Calculations on Ba$_{35}$LiO$_{36}$ in No. 156 with r2SCAN0 yield a ΔE$_{f}$ of -2.7 eV per atom. With r2SCAN meta-GGA, we obtain for KGdH4 in Pnma a cell volume per atom of 14 A^3/atom. With r2SCAN, against HSE06's band edges, we obtain for the $\mathrm{Ag_{Zn}}$ defect in SnZn$_{2}$S$_{4}$ in No. 82 an acceptor ionisation energy (E$_{A}$ − E$_{V}$) of 0.84 eV, a min(E$_{T}$ − E$_{V}$, E$_{C}$ − E$_{T}$) for the deepest defect level of 0.84 eV, a peak emission energy E$_{em}$ of the defect of 1.47 eV and a classical capture barrier of 2.03 eV. Calculations on AgW2Se2S2I in Pc with G0W0 with spin-orbit coupling yield a computed VBM–CBM gap of 1.0 eV. Calculations on TcPt$_{15}$S$_{16}$ in No. 12 with r2SCANh yield a net magnetic moment μ of 0.1 μB/atom. With r2SCAN meta-GGA, we obtain for Co$_{20}$KAs$_{6}$ in No. 164 a largest atomic magnetic moment of 1.90 Bohr magnetons, a magnetic polarization J of 1.12 T, a spin polarization ratio at the Fermi energy (absolute value) of 65 % and a magnetic energy difference ΔE = E$_{other}$ − E$_{FM}$ (lowest-energy other order) of 81 meV per magnetic atom. With HSE06 hybrid DFT, we obtain for strontium dicarbide in No. 152 a minimum vertical separation between the two lowest conduction bands near the CBM (HSE06, up to 5 eV) of 1.05 eV. Calculations on Sn$_{4}$Sc$_{4}$Ba$_{5}$NaRb in No. 107 with r2SCAN+rVV10 (remark: the magnetic order is undecided) yield a largest atomic magnetic moment of 0.37 Bohr magnetons, a magnetic polarization J of 0.00 T, a spin polarization ratio at the Fermi energy (absolute value) of 0.00 % and a magnetic energy difference ΔE = E$_{other}$ − E$_{FM}$ (lowest-energy other order) of -1 meV per magnetic atom. Calculations on the (001) surface of Sr3ScAlN4 in Pnna with r2SCAN+rVV10 yield a surface energy per unit area of 1.0 J/m^2. Calculations on MnIr2Al4 in R-3m with r2SCAN meta-GGA yield a bulk modulus B$_{0}$ of 168 GPa. Calculations on a (111) slab of AlGa$_{2}$Co in No. 63 with r2SCAN meta-GGA yield a surface energy per unit area of 1.2 J/m^2. Calculations on LiCa4B3N6 in Im-3m with r2SCAN+rVV10 (remark: with most of the surface rearranged) yield a weighted surface energy of the Wulff shape of 1.28 J/m^2, a proportion of the equilibrium particle surface occupied by the dominant facet type of 99 %, a flatness of the Wulff construction of 1, a particle elongation (Gibbs–Wulff construction) of 1, an equilibrium morphology sphericity of 0.95 and a formation energy at a particle size of 5 nm of -1.258 eV per atom. With r2SCAN+DMFT at 600 K with a fixed double counting, paramagnetic, we obtain for L12 PtNi$_{3}$ in No. 221 (double counting: fixed, kelvin: 600) a band gap of the paramagnetic state from DMFT of 0.0 eV. Calculations on AlNaGe in No. 166 (elements: metals) with r2SCAN meta-GGA yield a ΔE for the lowest-energy site swap of two unlike atoms of 1.47 eV. Calculations on a (100) slab of AlPt$_{3}$ in No. 127 with r2SCAN meta-GGA yield a work function φ of 5.0 eV. Calculations on Ti$_{4}$Ni$_{7}$MgO$_{16}$ in No. 166 with HSE06 hybrid DFT (remark: the magnetic order is undecided) yield a net magnetic moment μ of 0.5 μB/atom. Calculations on NbGeAs in P4/nmm with revTPSS yield a cell volume per atom of 17 A^3/atom. Calculations on GeRu3Te2 in P63/mmc with r2SCAN meta-GGA yield a cell volume per atom of 21 A^3/atom. With a hybrid's calculation of manganese's light (HSE06 ΔSCF on r2SCAN+U's structure, scaled to measurement), we obtain for Ca2BiVO6 in Cmc21 an E$_{em}$(Mn²⁺) of 1.86 eV. Calculations on W$_{7}$MnSe$_{16}$ in No. 187 with r2SCAN+rVV10 (remark: the magnetic order is undecided) yield a largest atomic magnetic moment of 3.08 Bohr magnetons, a magnetic polarization J of 0.02 T, a spin polarization ratio at the Fermi energy (absolute value) of 100 % and a magnetic energy difference ΔE = E$_{other}$ − E$_{FM}$ (lowest-energy other order) of -0.1 meV per magnetic atom. With r2SCAN meta-GGA, we obtain for MnHgTeO$_{6}$ in No. 163 a bulk modulus B$_{0}$ of 130 GPa. With r2SCAN meta-GGA, we obtain for a (111) slab of IrY$_{2}$ in No. 225 a surface energy per unit area of 0.9 J/m^2. With r2SCAN+rVV10, we obtain for Al$_{2}$Nb$_{3}$C in No. 213 a calculated density of 6.44 g/cm^3, a decomposition energy (negative if stable) of -24 meV atom⁻¹, a cohesive energy of the solid of 6.48 eV per atom and a total density of states (TDOS) at E$_{F}$ of 0.29 per eV per atom. Calculations on a (112) slab of AuCuTi$_{2}$Si$_{2}$ in No. 115 with r2SCAN meta-GGA yield a surface energy per unit area of 1.6 J/m^2.